First-principles data

When Cs5RbBr6 (space group #10) is calculated with PW91, the volume is 40.3 Å³/atom. When WSSe (space group #160) is calculated with PET-OMAD-S+D3(BJ) (machine-learned potential), the volume is 17.6 Å³/atom. When TiMoN (space group #5) is calculated with DFT (PBE), the volume is 12.2 Å³/atom. Measurements on LiPd (Pm-3m) find a volume of 13.19 Å³/atom (diffraction). We ran DFT (PBEsol) on CsCl-type LiPd and found that its volume is 12.7 Å³/atom. When Ge3Si (space group #12) (-0.8% biaxial strain in the (100) plane) is calculated with GFN1-xTB (tight binding), the volume is 23.5 Å³/atom. We ran PET-MAD-S 1.6 (machine-learned potential) on MgSbF5 (space group #14) (+0.8% biaxial strain in the (010) plane) and found that its volume is 13.8 Å³/atom. Experimentally, NiSi (Pnma) at ambient pressure has a volume of 12.15 Å³/atom (diffraction). We ran GFN1-xTB (tight binding) on NiSi (space group Pmmn) (at 8 GPa) (remark: doubtful: it relaxed to a cell whose proportions differ from the given one's by over 8%) and found that its volume is 12.5 Å³/atom. When Nb2Ru3Co3 (space group #115) (+1% uniaxial strain along [100]) is calculated with r2SCAN meta-GGA, the volume is 13.2 Å³/atom. We ran PET-OMat-S (machine-learned potential) on RuNiAl2 (space group #123) (+2% biaxial strain in the (001) plane) and found that its volume is 13.2 Å³/atom. When Al2GeSiO7 (space group #8) is calculated with DFT (PBEsol), the volume is 10.5 Å³/atom. When CoFe (Pm-3m) is measured, the volume is 11.66 Å³/atom (diffraction). When CoFe (space group #164) is calculated with MACE-MPA-0 (machine-learned potential), the volume is 11.8 Å³/atom. Experiment gives unstrained Ba3Al2Si2 (Immm) a volume of 29.86 Å³/atom (diffraction). When Ba3Al2Si2 (space group #71) (+3% biaxial strain in the (100) plane) is calculated with DFT-LDA, the volume is 30.8 Å³/atom.